Calculated properties

When LaPdNiZn (space group R3m, #160) is calculated with r2SCAN meta-GGA, the unit-cell parameter a is 4.285 Å, the c is 14.55 Å, the D_calc is 7.952 g/cm³ and the ⟨dNN⟩ is 2.622 Å.

We ran PET-OMAD-S (machine-learned potential) on Ba₃Al₂Zn (space group P4/mmm, #123) (remark: without LO-TO splitting) and found that its maximum zone-center phonon frequency (no LO-TO splitting) is 162 1/cm.

When Sc₂HfTe₄ (space group Cmmm, #65) is calculated with rev-vdW-DF2, the minimum optical phonon frequency ω_min at the Γ point (imaginary modes negative) is 41.87 1/cm.

We ran HISS on MgAg₂SiSe₄ (space group I-4, #82) and found that its Debye characteristic temperature from elastic data is 212.7 K.

When CdTiO3 (space group R3c) is calculated with DFT (PBEsol) (remark: without LO-TO splitting), the maximum zone-center phonon frequency (no LO-TO splitting) is 773 1/cm. Experimentally, CdTiO3 (R-3) has a highest zone-centre phonon of 694 cm⁻¹ (powder, Raman spectroscopy).

We ran SOGGA11 on Fe₂Mn₃Ni (space group C2/m, #12) (remark: not the ground state; doubtful) and found that its near-Fermi-level density of states (DOS, window half-width ≈ 0.2 eV) is 1.316 states/eV per atom, its DOS spin polarization near EF is 20.16 % and its max. atomic spin moment ms is 1.958 Bohr magnetons.

We ran rev-vdW-DF2 on ordered AlTe₀.₅Se₀.₅ (space group R3m, #160) and found that its minimum optical phonon frequency ω_min at the Γ point (imaginary modes negative) is 55.02 1/cm.

We ran HSE06 hybrid DFT on Co₂InGe₂ (space group P-3m1, #164) and found that its near-Fermi-level density of states (DOS, window half-width ≈ 0.2 eV) is 0.243 states/eV per atom.